Simulation summary

Q: What does r2SCAN-L give for LiPtSn intermetallic in F$\bar{4}$3m?
A: The average DOS within approximately ±0.4 eV of the Fermi level is 0.463 states/eV per atom.

Q: What does r2SCAN+SOC give for a Cu atom occupying a Ga lattice site in Mg$_2$Zn$_3$Ga$_4$ intermetallic in Fmmm (1 in 16) (remark: doubtful: it includes the strain energy of another functional's geometry)?
A: The substitutional energy is -0.17 eV.

Task: estimate the r2SCAN meta-GGA result for Bi2 Cl2 Mg1 Mn1 S4 in C2/m (remark: not the ground state).
Answer: max. atomic spin moment m$_s$ 4.446 μB

Q: What does r2SCAN meta-GGA give for the (100) surface of PtAl$_3$ intermetallic in Pnma (3.4 Å film) (remark: doubtful)?
A: The average DOS within approximately ±0.2 eV of the Fermi level is 0.419 states/eV per atom.

Task: estimate the r2SCAN+D3(BJ) result for a sheet of In3GaSe2S2 in Pm (1 layer).
Answer: energy of cleavage 0.25 J/m^2

Q: What does HSE06 hybrid DFT give for a Hf atom occupying a Eu lattice site in KEuPdO$_3$ (potassium europium palladium oxide) in C2/m (1 in 6)?
A: The theoretical widest band gap in the vicinity of the Fermi level is 1.912 eV, the theoretical energy separation between the highest filled and lowest empty states is 0.175 eV, the net μ$_{spin}$ per cell is 31 μB and the max. atomic spin moment m$_s$ is 6.207 μB.

Q: What does HSE06 hybrid DFT give for Ge substituting for P in Li5PS in P4/mmm (1 in 8) (remark: doubtful: the moment doesn't fit the electron count, so bands are partly filled on this k-mesh)?
A: The theoretical widest band gap in the vicinity of the Fermi level is 1.395 eV, the theoretical energy separation between the highest filled and lowest empty states is 0.000 eV, the net μ$_{spin}$ per cell is 0.500 μB and the max. atomic spin moment m$_s$ is 0.104 μB.

Q: What does HSE06 hybrid DFT give for Ca$_6$Mg$_2$N (calcium magnesium nitride) in Fm$\bar{3}$m?
A: The theoretical band gap is 0.00 eV.

Q: What does r2SCAN meta-GGA give for a Ta atom occupying a Cu lattice site in La$_2$Cu$_2$O$_5$ (lanthanum copper oxide) in Pbam (1 in 8)?
A: The substitutional energy is -5.53 eV.

Q: What does HSE06+D3 give for a nanosheet of Cl2 O4 Sr1 in Ccce (2 layers)?
A: The theoretical minimum direct band gap is 4.625 eV.

Q: What does DFT-LDA give for eulytite (bismuth orthosilicate)?
A: The theoretical widest band gap in the vicinity of the Fermi level is 3.993 eV and the theoretical energy separation between the highest filled and lowest empty states is 3.993 eV.
In the lab, it shows an optical gap of 4.35 eV (single crystal, transmission cut-off wavelength).

Task: estimate the optB86b-vdW result for a nanosheet of As1 Ge1 Se1 in C2/m (5 layers).
Answer: E$_{vac}$ − E$_{VBM}$ 4.84 eV

Task: estimate the r2SCAN meta-GGA result for Ba2Zn7Al in P-4m2.
Answer: a-axis lattice constant 4.466 Å and c-axis length 11.08 Å

Q: What does DFT (PBEsol) give for Ta$_8$VMo$_3$ intermetallic in I4mm?
A: The average DOS within approximately ±0.4 eV of the Fermi level is 1.074 states/eV per atom, the arithmetic mean of the Voigt and Reuss shear moduli is 67.69 GPa, the polycrystalline Young's modulus (Hill) is 184.4 GPa, the largest normal-mode wavenumber at the simulation cell's Brillouin-zone center is 231.3 1/cm, the mixing energy relative to Ta$_2$Mo and Ta$_2$V in the P4/mmm structure is 0.375 meV per atom and the Hill-averaged Poisson ratio is 0.362.

Q: What does DFT (PBEsol) give for ordered Hf$_{0.25}$Ti$_{0.5}$Zr$_{0.25}$O$_2$ in I$\bar{4}$ (remark: doubtful: the cell and its end members may not have kept one structure)?
A: The mixing energy relative to Hf$_3$ZrO$_8$ and Ti$_3$ZrO$_8$ in the I$\bar{4}$2m structure is -52.58 meV per atom.

Q: What does DFT (PBEsol) give for a W atom occupying a Zr lattice site (15-fold site) in Zr$_3$Pd$_2$Zn$_7$ intermetallic in C2/m (1 in 9)?
A: The substitutional energy is 1.24 eV.

Q: What does EAM (force field) give for the (110) surface of Pt$_4$Ag intermetallic in I4/m (13.3 Å film)?
A: The γ$_{surf}$ is 2.69 J/m^2.

Q: What does HSE06 hybrid DFT give for a Pb atom occupying an Al lattice site in CuZn$_2$AlS$_4$ (copper zinc aluminum sulfide) in I$\bar{4}$2m (1 in 5)?
A: The theoretical widest band gap in the vicinity of the Fermi level is 1.620 eV, the theoretical energy separation between the highest filled and lowest empty states is 0.593 eV, the net μ$_{spin}$ per cell is 1 μB and the max. atomic spin moment m$_s$ is 0.146 μB.

Q: What does mBEEF give for a Fe atom occupying a Mn lattice site (next to 6 Te and 1 Ti) in Mn$_2$TiCrTe$_6$ (manganese titanium chromium telluride) in R3 (1 in 8)?
A: The average DOS within approximately ±0.4 eV of the Fermi level is 0.479 states/eV per atom, the spin polarisation in the vicinity of the Fermi level is 8.80 %, the net μ$_{spin}$ per cell is 10.3 μB and the max. atomic spin moment m$_s$ is 3.957 μB.

Q: What does BEEF-vdW give for the (010) surface of TlNi$_3$O$_6$ (thallium nickel oxide) in C2/m (16.9 Å film) (remark: doubtful: it includes the strain energy of another functional's geometry)?
A: The γ$_{surf}$ is 0.92 J/m^2.

Q: What does DFT (PBEsol) give for CdHgZn2TeSe3 in Pm?
A: The density is 6.269 g/cm3, the mean nearest-neighbor separation is 2.542 Å, the a-axis lattice constant is 7.009 Å, the cell parameter along the b axis is 4.199 Å, the c-axis length is 7.273 Å and the angle between the a and c axes of the conventional cell is 90.01 °.

Task: estimate the DFT (PBEsol) result for Ag$_3$CuAl$_3$ intermetallic in I4mm.
Answer: average DOS within approximately ±0.4 eV of the Fermi level 0.280 states/eV per atom

Q: What does r2SCAN+SOC give for ordered In$_{0.6}$Ga$_{0.4}$P$_{0.8}$Sb$_{0.2}$(11$\bar{2}$0) surface in R3m (4.1 Å film)?
A: The γ$_{surf}$ is 0.44 J/m^2.

Task: estimate the DFT (PBEsol) result for CaHf$_4$Zn$_5$ intermetallic in P4/mmm.
Answer: C$_{33}$ 138.7 GPa, C$_{44}$ 66.72 GPa, Hill-averaged Poisson ratio 0.296, polycrystalline longitudinal elastic wave velocity v$_l$ 4.038 km/s, aggregate shear-wave velocity V$_S$ 2.172 km/s and Debye temperature (elastic) 274.2 K